DFT results

formula & space group & case & functional & remark & result & lab value \\
\hline
B2 iron monoaluminide & - & - & DFT (LDA) & - & DOS near E_F (about ±0.2 eV) 1.148 states/eV per atom; Fermi velocity averaged over the Fermi surface 3.118 10⁵ m/s; electron spin polarization in an energy window around E_F -63.27 %; maximum local spin moment 0.646 μB & ordered moment = 0 μB (for Fe) \\
C2CoLa & P4/nmm & - & PBEsol+DMFT & - & theoretical band gap 0.00 eV & - \\
LuSbO4 & I41/a & - & MACE-MPA-0 (machine-learned potential) & doubtful: the cell is unstable against strain in DFT & elastic constant C11 291.0 GPa; elastic constant C12 135.8 GPa; elastic constant C13 81.22 GPa; elastic constant C33 234.4 GPa; elastic constant C44 28.88 GPa & - \\
Co3Al4 & I4/mmm & +1.5% biaxial strain in the (001) plane, other dimensions held & DFT (r2SCAN) & - & magnetic moment 0.52 μB per atom & - \\